First-principles data

- orthorhombic Ti₂Nb₂FeAl₇ (Imm2): r²SCAN V/N 15.3 Å3/atom
- tetragonal VAu (P4/mmm): optPBE-vdW (remark: not the ground state; doubtful; without LO-TO splitting) highest Γ-point phonon frequency 216 cm-1
- SrNi2In2 (C2/m): PBEsol minimum optical phonon frequency ω_min at the Γ point (imaginary modes negative) 97.41 cm-1
- monoclinic HfSn₂S₆ (C2/m): PET-OMat-S (machine-learned potential) (remark: doubtful: it includes the strain energy of another functional's geometry) enthalpy of formation -0.74 eV atom⁻¹
- orthorhombic BaAg₂SiS₃Se (Cmm2): TASK harmonic mean of the directional hole effective masses 0.548 m0
- rhombohedral Ca₄HgSe₅ (R-3m): MACE-MPA-0 (machine-learned potential) V/N 26.4 Å3/atom
- PtIr4Al5 (P4/m): PET-OMat-S (machine-learned potential) enthalpy of formation -0.92 eV atom⁻¹
- MgIn2SnN4 (I-42m): PBEsol Debye temperature from elastic constants 412.8 K
- orthorhombic Sr₂Co₂In (Immm), ferromagnetic: r2SCAN+rVV10 electronic DOS in a window of about ±0.4 eV centered on the Fermi energy 0.611 states/eV per atom, spin polarization near the Fermi level -26.75 %, largest local magnetic moment (spin contribution) 1.916 μB
- tetragonal Cs₂MnBr₄ (I4/mmm): LDA+U (remark: not the ground state) magnetic moment 0.71 μB/atom
- HfZrTa4Mo2C6 (Pm), -1.5% biaxial strain in the (010) plane: r2SCAN+SOC electronic DOS in a window of about ±0.4 eV centered on the Fermi energy 0.258 states/eV per atom
- triclinic C₁₀H₄Cl₅NO₂S (P-1), under uniaxial strain of -3% in the [001] direction: BEEF-vdW V/N 16.7 Å3/atom [experiment: unstrained C10H4Cl5NO2S (P-1): volume = 15.86 Å³/atom (294 K, diffraction)]
- LaAg2Ga2 (I4/mmm): PBEsol enthalpy of formation -0.45 eV atom⁻¹
- cubic K₃SF (Pm-3m): PBEsol median photon energy hν for optical transitions 5.720 eV
- RbRhS2 (R3m): r²SCAN effective mass of electrons 0.46 m0
- rhombohedral Hf₂PtSe₆ (R-3): r2SCAN+D3(BJ) GH 17.90 GPa, E_VRH 45.49 GPa, elastic stiffness c11 97.27 GPa, elastic stiffness c12 33.70 GPa, elastic stiffness c13 12.65 GPa